Computed values

| Compound | Space group | System | Method | Remark | Calculated Eg [eV] | observed |
|---|---|---|---|---|---|---|
| MnFePtCo | P4mm, #99 | -3% uniaxial strain along [001] | PBEsol | - | 0.00 | - |
| TiMoS2Te2 | P-6m2, #187 | +1.5% biaxial strain in the (0001) plane, other dimensions held | r2SCAN+rVV10 | - | 0.00 | - |
| LaPd2Ge2 | I4/mmm, #139 | +1% uniaxial strain along [100] | r2SCAN | - | 0.00 | unstrained LaPd2Ge2 (I4/mmm): band gap = 0 eV (a metal, no gap) |
| SiGe | R3m, #160 | - | HSEsol | - | 0.90 | Si0.5Ge0.5 (alloy, amorphous): optical gap = 1.43 eV (film, hydrogenated a-Si,Ge:H, about 50 at.% Ge, magnetron sputtered, Tauc plot) |
| AlB3As4 | Pmm2, #25 | - | PBE | - | 0.68 | - |
| ilmenite CdTiO3 | R-3, #148 | - | HSEsol | - | 4.45 | CdTiO3 (R-3): band gap = 4.03 eV (film, 174.85 nm, UV-Vis transmission) |
| InGa3N4 | P3m1, #156 | - | PBE0@PBE | - | 2.51 | In0.25Ga0.75N (alloy, wurtzite, P63mc): band gap = 2.71 eV (film, spectroscopic ellipsometry) |
| gray selenium (Se) | - | - | GLLB-SC | - | 0.91 | band gap = 1.84 eV (gray, helical chains) |
| Ge4Se3Te | Pm | -3.6% biaxial strain in the (001) plane, other dimensions held | r2SCAN+rVV10 | doubtful: the gap is so narrow that the bands may be crossed or inverted | 0.03 | - |
| AlSb | - | -2.4% biaxial strain in the (001) plane | PBE | - | 1.05 | unstrained AlSb (zincblende, F-43m): band gap = 1.6 eV (0 K) |
| NaLiO | F-43m, #216 | - | PBE0@PBE | - | 5.13 | - |
| LiBS2 | P3m1, #156 | +2% uniaxial strain along [0001] | PBEsol | - | 0.68 | - |
| TiMoSe4 | P2/m, #10 | - | PBE | - | 0.00 | - |
| Bi2Te3 | R-3m, #166 | -1.5% biaxial strain in the (0001) plane | HSE06@PBE | - | 0.60 | unstrained Bi2Te3 (R-3m): band gap = 0.15 eV (0 K) |
| LiCl | P63mc | +0.8% uniaxial strain along [0001] | GW (G0W0@LDA) | - | 8.83 | unstrained LiCl (rock salt, Fm-3m): band gap = 9.4 eV (mostly low-temperature values) |
| Ga2B2PSb3 | R3m, #160 | - | PBE | - | 0.00 | - |